Simulation summary

Task: estimate the SevenNet-0 (machine-learned potential) result for TiSnSi2O8 (Pmmn, No. 59).
Answer: average volume per atom 9.8 Å³/atom

Task: estimate the PET-OMat-S (machine-learned potential) result for NbMoN2 (P-6) (-0.5% uniaxial strain along [11-20]).
Answer: average volume per atom 11.2 Å³/atom

Q: What does PBE+D3 give for zinc-blende ZnSe?
A: The average volume per atom is 22.9 Å³/atom.
As measured, it has a volume of 22.55 Å³/atom (diffraction).

Q: What does MACE-MPA-0+D3(BJ) (machine-learned potential) give for TiSnS4 (P3m1, No. 156)?
A: The average volume per atom is 20.6 Å³/atom.

Q: What does PET-MAD-S 1.6+D3(BJ) (machine-learned potential) give for Mg4SSeTe2 (Amm2)?
A: The average volume per atom is 28.3 Å³/atom.

Task: estimate the r²SCAN result for CaGa6 (Pm-3m, No. 221).
Answer: average volume per atom 29.2 Å³/atom

Task: estimate the r2SCAN+D3(BJ) result for Ga4S3Se3 (P2/m).
Answer: average volume per atom 20.7 Å³/atom

Q: What does r²SCAN give for anti-Ruddlesden-Popper Ba4Sb2O (uniaxially strained by -1.5% along [110])?
A: The average volume per atom is 36.2 Å³/atom.
Experimentally, unstrained Ba4Sb2O (I4/mmm) has a volume of 33.55 Å³/atom (diffraction).